r²SCAN gives SnC [R3m] (+0.75% biaxial strain in the (0001) plane) a calculated smallest direct gap of 0.833 eV.

GGA-PBEsol predicts that Al$_2$Ga$_3$AsSb$_4$ [Cm] (-2% equibiaxial strain in (001)) has a calculated smallest direct gap of 0.475 eV.

vdW-DF2 gives LiCuS2 [Pnnm] (-4.5% biaxial strain in the (010) plane, other dimensions held) a calculated smallest direct gap of 0.756 eV.

r2SCAN0+D4 predicts that lanthanum lutetium aluminum oxide (LaLuAl$_2$O$_6$) [I$\bar{4}$2m] (-2% [110] uniaxial strain) has a calculated smallest direct gap of 6.377 eV.

GGA-PBEsol gives CuLaOS [P4/nmm] (-1.5% [110] uniaxial strain) a calculated smallest direct gap of 1.572 eV. In the lab, unstrained CuLaOS (P4/nmm) shows a band gap of 3.1 eV (298 K).

GW (G0W0@PBE) predicts that Ge$_2$Si [I$\bar{4}$m2] (+2% equibiaxial strain in (110)) has a calculated smallest direct gap of 0.994 eV.

HSE06@PBE gives GeSi2O6 [C222] a calculated smallest direct gap of 6.399 eV.

HSE06@PBE predicts that Sb$_2$O$_5$ [P2$_1$/c] (at 2.5 GPa) has a calculated smallest direct gap of 2.014 eV.

PBE0@PBE predicts that SiGe [Cm] has a calculated smallest direct gap of 1.763 eV.

PBE+D3(BJ) predicts that scandium vanadium chloride (ScVCl$_8$) [P2] has a calculated smallest direct gap of 0.625 eV.

r²SCAN predicts that LiScS2 [R-3m] (-2% biaxial strain in the (0001) plane) has a calculated smallest direct gap of 2.761 eV.

GW (G0W0@LDA) gives calcium bromide (CaBr$_2$) [P$\bar{3}$m1] a calculated smallest direct gap of 6.723 eV.

HSE06@PBE predicts that beta-Y$_2$Si$_2$O$_7$ [C2/m] has a calculated smallest direct gap of 6.691 eV.

GGA-PBE predicts that InMgSe$_2$I [P2/m] has a calculated smallest direct gap of 0.738 eV.

HSEsol predicts that SrHfO3 [R3m] (at 10 GPa) has a calculated smallest direct gap of 5.610 eV. In experiments on SrHfO3 (Pnma), the band gap is 6.1 eV (film, spectroscopic ellipsometry).

HSE06@PBE gives tin platinum sulfide (SnPtS$_4$) [P2/m] (+2% equibiaxial strain in (001)) a calculated smallest direct gap of 1.772 eV.

GGA-PBE gives SnWO5 [Pmn21] (-2% biaxial strain in the (001) plane) a calculated smallest direct gap of 1.181 eV.

GGA-PBEsol gives MgZn2O3 [Imm2] (+1% biaxial strain in the (001) plane) a calculated smallest direct gap of 1.361 eV. As measured, MgZn2O3 (alloy, P63mc) has a band gap of 3.99 eV (film, optical transmission).

HSE06@PBE predicts that zirconium chloride (ZrCl$_4$) [P2/c] (sheared by +2.25% between the [010] and [001] axes) has a calculated smallest direct gap of 5.194 eV.

GW (G0W0@LDA) gives hafnium zirconium oxide (HfZrO$_4$) [Cmmm] (at 4 GPa) a calculated smallest direct gap of 5.516 eV.

GGA-PBEsol predicts that PbZrO3 [Cmcm] (+1.6% uniaxial strain along [100]) has a calculated smallest direct gap of 2.030 eV.

WC gives indium gallium aluminum phosphide (InGa$_3$Al$_2$P$_6$) [Pm] (+0.5% [010] uniaxial strain) a calculated smallest direct gap of 1.471 eV.

HSE gives tantalum vanadium molybdenum oxide (TaVMoO$_8$) [Cm] (+1% [001] uniaxial strain) a calculated smallest direct gap of 2.780 eV.

WC predicts that sodium yttrium oxide (NaYO$_2$) [I4$_1$/amd] has a calculated smallest direct gap of 4.126 eV.

PBE0@PBE gives high quartz (SiO$_2$) (+4.5% strain along [1$\bar{1}$00], no Poisson relaxation) a calculated smallest direct gap of 8.298 eV. In experiments on unstrained SiO2 (P42/mnm), the optical gap is 8.75 eV (single crystal, 290 K, optical absorption threshold).

HSE06@PBE gives a two-dimensional crystal of Ga$_4$Te$_2$SeS (biaxial in-plane strain ε = +1.2%) a calculated smallest direct gap of 2.321 eV.

HSE predicts that GaAl2SbAs2 [P3m1] has a calculated smallest direct gap of 0.559 eV.

PBE0@PBE gives Ga4AlAs5 [Imm2] (+2.25% uniaxial strain along [010], other dimensions held) a calculated smallest direct gap of 1.840 eV. When Al0.2Ga0.8As (alloy, F-43m) is measured, the band gap is 1.76 eV (film, low temperature, -400 mV bias, photocurrent onset).

PBE0@PBE gives magnesium mercury sulfide (Mg$_5$HgS$_6$) [P3m1] a calculated smallest direct gap of 3.059 eV.

HSEsol gives Ga$_3$P$_2$Sb [I$\bar{4}$m2] (at the lattice parameters of Ga$_3$As$_2$Sb) a calculated smallest direct gap of 0.882 eV. When Ga3P2Sb (alloy, F-43m) is measured, the band gap is 1.65 eV (film).

AM05 predicts that MgGeN$_2$ [R$\bar{3}$m] has a calculated smallest direct gap of 2.863 eV. As measured, MgGeN2 (Pna21) has a band gap of 4.28 eV (film, optical transmittance).

PBE0@PBE gives silver indium tungsten oxide (AgInW$_2$O$_8$) [P2/c] (-1.6% equibiaxial strain in (001)) a calculated smallest direct gap of 4.605 eV. As measured, AgInW2O8 (P2/c) has a band gap of 3.12 eV (nanostructure, UV-vis diffuse reflectance).